With GGA-PBE, we obtain for CdZn$_4$Se$_5$ (space group R3m) a calculated minimum direct band gap of 0.757 eV. When Cd0.2Zn0.8Se (alloy, zincblende, F-43m) is measured, the band gap is 2.37 eV (film, 300 K, spectroscopic ellipsometry). With HSE06@PBE, we obtain for the SnSi$_3$ (100) surface (space group Pmn2$_1$) (d$_{slab}$ = 4.0 Å, hydrogen termination) a calculated minimum direct band gap of 2.666 eV. Calculations on a two-dimensional crystal of GeSb$_2$SeTe$_3$ (space group R3m) (1-layer-thick film) with r²SCAN+rVV10 yield a calculated minimum direct band gap of 0.496 eV. With LDA, we obtain for AlOCl (space group Pmmn) a calculated minimum direct band gap of 5.705 eV. Calculations on the (010) surface of Ga2AlNAs2 (space group Imm2) (7.7 Å film) with optB88-vdW yield a calculated minimum direct band gap of 0.210 eV. With HSE06@PBE, we obtain for the Cd$_2$ZnS$_2$Se (010) surface (space group Imm2) (18.2 Å thick) a calculated minimum direct band gap of 2.272 eV. With r²SCAN, we obtain for MgTe (space group P6$_4$22) a calculated minimum direct band gap of 2.418 eV. In the lab, MgTe (F-43m) shows a band gap of 3.6 eV. With GGA-PBEsol, we obtain for ferroelectric LiNbO$_3$ (space group R3c) a calculated minimum direct band gap of 3.499 eV. When it is measured, the smallest direct gap is 4.0 eV (single crystal, 298 K, direct transition).